First-principles data

Formula  Space group  Functional  Remark  Calculated bandgap energy [eV]  lab value
tetragonal lithium lanthanum molybdenum oxide LiLaMo2O8  I-4, No. 82  HSE06  -  4.99  -
TeO3  P6322  r2SCAN  -  0.90  TeO3 (VF3-type rhombohedral (phase I, beta-TeO3), R-3c): band gap = 3.25 eV (powder)
Na2Cu3O4  C2/m  r2SCAN  -  0.66  -
Ca4RhGe  C2/c  r2SCAN  -  0.00  -
orthorhombic potassium europium mercury selenide KEuHgSe3  Cmcm, No. 63  HSE06  -  0.28  -
tetragonal sodium neodymium copper fluoride NaNdCu2F8  I422, No. 97  HSE06  4f levels left out  5.58  -
orthorhombic palladium platinum arsenide Pd3PtAs2  Cmc2_1, No. 36  HSE06  -  0.00  -
NdCu3Ru4O12  Im-3  HSE06  4f levels left out  0.00  -
tetragonal intermetallic CrMn2Ru  P4/mmm, No. 123  r2SCAN  -  0.00  -
rhombohedral NaBO2  R-3c, No. 167  HSE06  -  6.04  -
rhombohedral cesium cadmium scandium fluoride Cs2Cd3ScF12  R-3m, No. 166  HSE06  -  0.00  -
monoclinic SrBiO(BO3)  P2_1/c, No. 14  HSE06  -  4.65  -
monoclinic copper manganese oxide CuMn5O12  C2/m, No. 12  HSE06  -  1.38  -
cubic potassium barium rhodium fluoride KBaRhF6  F-43m, No. 216  HSE06  -  4.64  -
Na2LiMnCl6  P1  HSE06  -  1.82  -
trigonal actinium scandium tungsten oxide AcScWO6  P-31c, No. 163  HSE06  -  4.84  -
orthorhombic thallium plutonium chloride Tl2Pu2Cl7  Cmmm, No. 65  HSE06  -  0.00  -
monoclinic Mn3O4F2  C2/m, No. 12  r2SCAN+U  -  0.60  -
rhombohedral lithium indium rhodium oxide Li3In3RhO8  R-3m, No. 166  r2SCAN  -  0.24  -
monoclinic LaP3O9  Cc, No. 9  HSE06  -  7.48  -
rhombohedral uranium nitride UN  R-3m, No. 166  HSE06  -  0.00  UN (Fm-3m): band gap = 0 eV (a metal, no gap)
orthorhombic Sr2MgSbAs  Cmc2_1, No. 36  HSE06  -  1.45  -
monoclinic C10H12F4I2N2O2  P2_1/c, No. 14  r2SCAN+rVV10  -  2.54  -
monoclinic Pd8Ge2Si  C2/m, No. 12  r2SCAN  -  0.00  -
rhombohedral intermetallic Ti3Mo2  R-3m, No. 166  r2SCAN  -  0.00  -
orthorhombic Rb4Ag2SbAs  Amm2, No. 38  r2SCAN+rVV10  -  1.47  -
triclinic Zn9Mn3(PO4)8  P-1, No. 2  r2SCAN+U  -  3.26  -
CoCr(PO4)2  P21/m  HSE06  -  2.30  -
CaTa2O6  Pm-3  HSE06  -  3.99  CaTa2O6 (phase not stated): band gap = 4.0 eV
rhombohedral indium zirconium niobium sulfide In2ZrNb2S6  R32, No. 155  HSE06  -  0.00  -
orthorhombic lanthanum copper silicide LaCuSi  Immm, No. 71  HSE06  -  0.00  -
Ce3ThPu2P6  C2/m  HSE06  -  0.00  -